HfPdAgSn (space group F-43m) / HISS (remark: without LO-TO splitting) / maximum zone-center phonon frequency (no LO-TO splitting) 140 1/cm
cristobalite-type PNO (space group I212121), uniaxial [100] strain of +1.6%, laterally clamped / r²SCAN (remark: without LO-TO splitting) / maximum zone-center phonon frequency (no LO-TO splitting) 1290 1/cm
hexagonal TaSi2 / r²SCAN / bulk resistivity at room temperature 29.9 μΩ-cm; vs experiment: resistivity = 46.1 μΩ cm (293 K)
Sr2ZnCuAs2 (space group P-6m2) / GGA-PBEsol / mean atomic volume 22.5 A^3/atom
KIrS2 (space group P63/mmc) / GGA-PBEsol / Debye temperature derived from elastic moduli 315.0 K
GaAl4As3Bi2 (space group R3m) / r²SCAN / mass density 5.181 g cm⁻³ / average nearest-neighbor distance 2.516 Å / cell parameter a 4.198 Å / cell length c 51.68 Å / average Bi-site bond length (4 nearest neighbors) 2.672 Å
Sr3Se2Te (space group P-3m1) / GGA-PBEsol (remark: without LO-TO splitting) / maximum zone-center phonon frequency (no LO-TO splitting) 175 1/cm
Na3H2F (space group I4/mmm) / HISS / calculated E_gap 5.71 eV
B2 BaTe / r²SCAN (remark: without LO-TO splitting) / maximum zone-center phonon frequency (no LO-TO splitting) 68 1/cm
BiGaSeO6 (space group P312) / GGA-PBEsol / stiffness matrix element C13 94.34 GPa / stiffness matrix element C33 197.8 GPa / stiffness matrix element C44 74.16 GPa / isotropic Poisson ratio (VRH) 0.305 / polycrystalline P-wave velocity 5.897 km s⁻¹ / transverse sound velocity v_t of the polycrystalline aggregate 3.121 km s⁻¹
Mg3Pb2HgS6 (space group P3m1) / PET-OMat-S (machine-learned potential) / mean atomic volume 27.6 A^3/atom
Ca3SeC3 (space group P-6m2), +2% biaxial strain in the (0001) plane / GGA-PBEsol / mean atomic volume 19.1 A^3/atom
Y2MgAl (space group P4/mmm) / HSE12s / minimum optical phonon frequency ω_min at the Γ point (imaginary modes negative) 113.7 1/cm
ScSF (space group P4/nmm) / r²SCAN / mean atomic volume 13.7 A^3/atom
LuCuGe (space group P63/mmc), in the unit cell of LuCuSi / r²SCAN / minimum optical phonon frequency ω_min at the Γ point (imaginary modes negative) -65.01 1/cm
In4SbPBi2 (space group I-4) / GGA-PBEsol / minimum optical phonon frequency ω_min at the Γ point (imaginary modes negative) 28.30 1/cm
KLaSn2O6 (space group Imm2) / LDA / CBM effective mass 0.41 m_0
Mo2IrSi3 (space group P4/mmm) / HSE06 / B_0 253 GPa
Ta2MoSi (space group Ama2) / PET-MAD-S 1.6 (machine-learned potential) / formation energy per atom -0.34 eV per atom
SnO2 (space group I4/m), in the unit cell of PbO2 / HSE06 / calculated E_gap 2.43 eV; vs experiment: unstrained SnO2 (rutile, P42/mnm): band gap = 3.8 eV (powder, UV-vis-NIR diffuse reflectance)
SiSeS (space group I212121) / PBEsol+D3(BJ) / mean atomic volume 22.0 A^3/atom
LaYCN2O2 (space group P3m1) / HSE06 / formation energy per atom -2.22 eV per atom
SrRuSi3 (space group I4mm) / GGA-PBEsol (remark: without LO-TO splitting) / maximum zone-center phonon frequency (no LO-TO splitting) 368 1/cm
2H-MoTe2 (space group P63/mmc), uniaxial [0001] strain of -1% / rVV10 / minimum optical phonon frequency ω_min at the Γ point (imaginary modes negative) 24.48 1/cm / orientation-averaged phonon thermal conductivity at 300 K 14.51 W m-1 K-1 / lattice thermal conductivity perpendicular to the c axis at 300 K 20.16 W m-1 K-1 / c-axis κ_lat at 300 K 3.207 W m-1 K-1 / directionally averaged lattice thermal conductivity at 300 K without isotope scattering 15.44 W m-1 K-1; vs experiment: unstrained MoTe2 (P63/mmc): thermal conductivity = 2.5 W/(m K) (single crystal, along c, 300 K, TDTR), thermal conductivity = 19 W/(m K) (single crystal, in the basal plane, 300 K, beam-offset TDTR)